Calculated properties

Calculations on NiVP₂ in P6₃/mmc with DFT-PBEsol yield a volume of 13 Å³/atom.
Calculations on HfNb5 in Cmmm (at 7.5 GPa) with HISS yield a volume of 18 Å³/atom.
Calculations on CdHgS₂ in I4̄2d with MACE-MPA-0+D3(BJ) (machine-learned potential) yield a volume of 26 Å³/atom.
Calculations on Mg4ZnSe5 in I4/m with DFT-PBEsol yield a volume of 20 Å³/atom.
Calculations on rutile SnO₂ (+2.4% uniaxial strain along [001]) with DFT-PBEsol yield a volume of 12 Å³/atom. Experimentally, unstrained SnO2 (P42/mnm) has a volume of 11.91 Å³/atom (diffraction).
Calculations on Y₂ZnNi₃ in R3̄m with DFT-HSE06 yield a volume of 16 Å³/atom.
Calculations on TiSn3Te3S5 in Pm with rVV10 yield a volume of 27 Å³/atom.
Calculations on MgCdS₂ in P3m1 (-2% uniaxial strain along [1-100]) with CHGNet 0.3.0+D3(BJ) (machine-learned potential) yield a volume of 24 Å³/atom.
Calculations on B4AsP3 in Cm with DFT-PBEsol yield a volume of 12 Å³/atom.
With PET-OMat-S (machine-learned potential), we obtain for Ta₈AlGaGe₂ in P422 a volume of 17 Å³/atom.
With PET-OMAD-S (machine-learned potential), we obtain for CaBe₂P₂ in P3̄m1 a volume of 16 Å³/atom.
Calculations on TaNbAu₃ in Cmcm with DFT-HSE06 yield a volume of 17 Å³/atom.
With OFR2, we obtain for tetragonal zircon BiVO₄ in I4₁/amd a volume of 14 Å³/atom. Measurements on BiVO4 (I41/amd) find a volume of 14.63 Å³/atom (diffraction).
With HISS, we obtain for Zr₆PtCu in Pm3̄ a volume of 20 Å³/atom.
Calculations on Pd3AuZn4 in P4/mmm with PET-MAD-S 1.6 (machine-learned potential) yield a volume of 14 Å³/atom.
With PET-MAD-S 1.6 (machine-learned potential), we obtain for La₆InPb₃ in Pmm2 a volume of 34 Å³/atom.
Calculations on GaAlP₂ in C2/m with DFT-PBEsol yield a volume of 21 Å³/atom.
With PBE0, we obtain for Cs₂ThBr₅I in I4mm (-1.6% uniaxial strain along [100]) a volume of 44 Å³/atom.
With MACE-MPA-0+D3(BJ) (machine-learned potential), we obtain for TiSnS₄ in P3̄m1 (+0.75% biaxial strain in the (0001) plane) a volume of 21 Å³/atom.
Calculations on Nb₅As₂P₃ in P6̄m2 with DFT-PBEsol yield a volume of 16 Å³/atom.
With DFT-r2SCAN, we obtain for CsMgAgTe₂ in Cmme a volume of 37 Å³/atom.
Calculations on double perovskite Ba₂ScSbO₆ with r2SCAN+D3(BJ) yield a volume of 14 Å³/atom.
Calculations on YScPd2 in Fm-3m with DFT (LDA) yield a volume of 19 Å³/atom.
With SevenNet-0 (machine-learned potential), we obtain for Pt₅Au in P4/mmm (+2.4% biaxial strain in the (001) plane) a volume of 16 Å³/atom.
Calculations on HfTaNbC₂ in Imm2 (+2% biaxial strain in the (001) plane) with DFT-HSE06 yield a volume of 14 Å³/atom.
With vdW-DF3-opt1, we obtain for Mg₂CdZnS₄ in Cm a volume of 22 Å³/atom.
With rVV10, we obtain for SnGe₃SeTe₃ in Pm (-1.5% biaxial strain in the (001) plane) a volume of 29 Å³/atom.
Calculations on Rb₂Sc₂F₄Br₃Cl in I4mm (-4.5% biaxial strain in the (001) plane) with DFT-r2SCAN yield a volume of 23 Å³/atom.
With DFT-r2SCAN, we obtain for Nb₂TiMo in Cmm2 a volume of 17 Å³/atom.
With DFT-HSE06, we obtain for Ti₃InB in Pm3̄m a volume of 16 Å³/atom.
Calculations on GeSnS3Se in Pm with DFT (LDA) yield a volume of 21 Å³/atom.
Calculations on SrLaRh₂N₂ in P4̄m2 with PET-OMat-S (machine-learned potential) yield a volume of 18 Å³/atom.